First-principles data

compound & space group & case & method & remark & result & measured \\
\hline
tetragonal Rb2CsScF6 & I4/m, #87 & - & LDA & without LO-TO splitting & maximum zone-center phonon frequency (no LO-TO splitting) 520 1/cm & - \\
Hf3ZrMo8 & R3m & +1.6% biaxial strain in the (0001) plane, other dimensions held & GGA-PBEsol & - & average nearest-neighbour interatomic distance 2.816 Å; shortest center-to-vertex distance in the Hf coordination polyhedron 3.110 Å; maximum first-shell Hf–neighbour separation r$_{max}$ 3.296 Å & - \\
orthorhombic ZrPdSi$_{2}$ & Pmn2$_{1}$, #31 & on the lattice of ZrNiSi2 & r2SCAN+rVV10 & - & D(E) averaged from about 0.2 eV below to about 0.2 eV above E$_{F}$ 0.231 states/eV per atom & - \\
cubic TiPtSi & F$\bar{4}$3m, #216 & +1% uniaxial strain along [001] & B3LYP & - & calculated electronic band gap 2.04 eV & - \\
rhombohedral lanthanum aluminum oxide & R$\bar{3}$c, #167 & - & GGA-PBE & - & G$_{Hill}$ 62.92 GPa; Young's modulus E in the Hill approximation 169.1 GPa; total-energy difference E − E_Imma 0.02 meV per atom; ν (Hill average) 0.344; longitudinal sound velocity v$_{l}$ (polycrystalline) 6.440 km/s & - \\
monoclinic Mo4SSeTe6 & Pm, No. 6 & -0.5% uniaxial strain along [010] & r2SCAN+D3(BJ) & - & V/N 23.6 Å3/atom & - \\
rhombohedral GaAlO$_{3}$ & R3c, #161 & +1.5% biaxial strain in the (0001) plane, other dimensions held & GGA-PBEsol & - & average nearest-neighbour interatomic distance 1.907 Å; shortest center-to-vertex distance in the O coordination polyhedron 1.900 Å; maximum first-shell O–neighbour separation r$_{max}$ 2.113 Å & - \\
NbMoS4 & - & sheet & LDA & - & D(E) averaged from about 0.2 eV below to about 0.2 eV above E$_{F}$ 0.488 states/eV per atom & - \\
trigonal ordered W$_{0.5}$Mo$_{0.5}$S$_{2}$ & P$\bar{3}$m1, #164 & - & GFN1-xTB (tight binding) & - & V/N 17.3 Å3/atom & - \\
trigonal ordered AlSe$_{0.75}$S$_{0.25}$ & P3m1, #156 & +1% uniaxial strain along [11-20] & PBE+D3(BJ) & - & cell parameter a 3.687 Å; c lattice constant 16.13 Å; mass per unit volume 3.276 g cm⁻³; average nearest-neighbour interatomic distance 2.417 Å; shortest center-to-vertex distance in the Se coordination polyhedron 2.439 Å; maximum first-shell Se–neighbour separation r$_{max}$ 2.445 Å & - \\
tetragonal LaSmCuO$_{4}$ & I4mm, #107 & - & GGA-PBE & - & magnetic moment per atom 0.69 μB/atom & - \\
cubic SnSrTiZrO$_{6}$ & F$\bar{4}$3m, #216 & - & GGA-PBE & - & V/N 13.3 Å3/atom & - \\
rhombohedral Li$_{2}$Pd$_{3}$SSe$_{8}$ & R$\bar{3}$m, #166 & - & MACE-MPA-0 (machine-learned potential) & without LO-TO splitting & maximum zone-center phonon frequency (no LO-TO splitting) 329 1/cm & - \\
M'-type yttrium tantalate & - & started as Pc & SevenNet-l3i5+D3(BJ) (machine-learned potential) & - & ΔE$_{f}$ -3.31 eV atom⁻¹ & formation enthalpy -2067 kJ/mol (M' monoclinic, powder, 298 K, oxide melt solution calorimetry with literature oxide enthalpies) \\
hexagonal CoAl$_{3}$ & P$\bar{6}$m2, #187 & - & revPBE & - & magnetic moment per atom 0.10 μB/atom & - \\
orthorhombic GeSi$_{4}$C$_{4}$Sn & Imm2, #44 & +2% biaxial strain in the (001) plane, other dimensions held & GGA-PBE & - & D(E) averaged from about 0.2 eV below to about 0.2 eV above E$_{F}$ 0.113 states/eV per atom; strain energy per atom 10.74 meV per atom; average in-plane stress (σ$_{xx}$ + σ$_{yy}$)/2 (tensile > 0) 6.369 GPa & - \\
orthorhombic HfWTiN$_{3}$ & Imm2, #44 & - & vdW-DF-C09 & - & ΔE$_{f}$ -1.64 eV atom⁻¹ & - \\
trigonal Sn$_{3}$S$_{2}$Se & P$\bar{3}$m1, #164 & - & MACE-MPA-0 (machine-learned potential) & - & single-crystal elastic constant C44 33.18 GPa; ν (Hill average) 0.332; longitudinal sound velocity v$_{l}$ (polycrystalline) 3.880 km/s; isotropic aggregate V$_{S}$ 1.944 km/s; Debye temperature from elastic constants 219.2 K & - \\
high quartz (silicon dioxide) & - & +2.4% biaxial strain in the (10-10) plane, other dimensions held & GLLB-SC & doubtful: the differences between the cells may be largely numerical noise or rounding & electron band mass 0.56 m_0 & SiO2 (amorphous): electron mass 0.5 m_e (film, tunnelling effective mass, thermally grown thin oxide, Fowler-Nordheim tunnelling) \\
InB2N3 & Cmcm & - & rev-vdW-DF2 & - & mass per unit volume 4.368 g cm⁻³; average nearest-neighbour interatomic distance 1.543 Å; cell parameter a 2.714 Å; lattice constant b 15.54 Å; c lattice constant 6.433 Å; mean In-site bond distance (CN = 3) 2.025 Å & - \\
anti-Ruddlesden-Popper Sr$_{4}$P$_{2}$O & I4/mmm, #139 & +4.5% biaxial strain in the (001) plane & GGA-PBE & - & electron band mass 0.32 m_0 & - \\
trigonal ordered Ga$_{0.5}$Al$_{0.5}$P & P3m1, #156 & at 2 GPa & SevenNet-l3i5+D3(BJ) (machine-learned potential) & without LO-TO splitting & maximum zone-center phonon frequency (no LO-TO splitting) 433 1/cm & - \\
monoclinic ordered PtGe$_{0.25}$Si$_{0.75}$ & Pm, #6 & - & PET-OMAD-S (machine-learned potential) & - & V/N 15.2 Å3/atom & - \\
trigonal ordered Cd$_{0.375}$Zn$_{0.625}$S & P3m1, #156 & - & r²SCAN & - & V/N 21.7 Å3/atom & - \\